DFT results

Task: estimate the PET-OMAD-S (machine-learned potential) result for MgZn2S3 (space group P3m1) (at 0.5 GPa).
Answer: average volume per atom 20.1 A^3/atom

Measurements on unstrained BaTiO3 (R3m) find a volume of 12.84 Å³/atom (diffraction).
Q: What does LDA give for rhombohedral BaTiO3 (+0.5% uniaxial strain along [11-20])?
A: The average volume per atom is 12.4 A^3/atom.

Task: estimate the HSE06 result for CaPdAu6 (space group I4/mmm, tetragonal).
Answer: average volume per atom 18.1 A^3/atom

Task: estimate the PET-MAD-S 1.6 (machine-learned potential) result for NaAlS2 (space group I-4m2).
Answer: average volume per atom 20.2 A^3/atom

Q: What does r2SCAN+rVV10 give for CdPbSSe (space group P-6m2, hexagonal)?
A: The average volume per atom is 24.5 A^3/atom.

Q: What does PBEsol give for Cd3S2Se (space group Immm, orthorhombic) (at 1.5 GPa)?
A: The average volume per atom is 20.2 A^3/atom.

Task: estimate the PBEsol result for Rh2CuGa (space group Fm-3m, cubic).
Answer: average volume per atom 12.9 A^3/atom

Task: estimate the r²SCAN result for Co2AlGe2 (space group P-3m1, trigonal) (+1% biaxial strain in the (0001) plane).
Answer: average volume per atom 13.4 A^3/atom